Computed values

HSE predicts that ZnNiSe$_{2}$ (space group #25) has a calculated least direct gap of 1.90 eV. r²SCAN gives PbLa$_{4}$SnS$_{8}$ (space group #82) a density of 5.56 g/cm³, an energy above competing phases of 37 meV/atom and a cohesive energy of 5.17 eV/atom. r²SCAN predicts that SrOs$_{4}$B$_{4}$ (space group #86) has a density of 12.77 g/cm³, an energy above competing phases of 20 meV/atom, a cohesive energy of 6.79 eV/atom and a states at Fermi level of 0.70 per eV per atom. r²SCAN predicts that Hg$_{4}$Ni$_{4}$OF$_{13}$ (space group #216) has a bulk modulus of 109 GPa. r2SCAN+rVV10 predicts that diarsenic triselenide (space group #148) has a volume of 27.4 Å³ per atom. Experiment gives As2Se3 (P21/c) a volume of 25.93 Å³/atom (diffraction). r²SCAN predicts that KSc$_{2}$Te$_{4}$ (space group #166) has a net moment of 0.00 μB per atom. r²SCAN gives Zr7Hg (space group Fm-3m) a net moment of 0.00 μB per atom. GGA-PBEsol predicts that Zr$_{2}$BeSi$_{2}$As$_{2}$ (001) (space group #115) has a work function of 4.09 eV.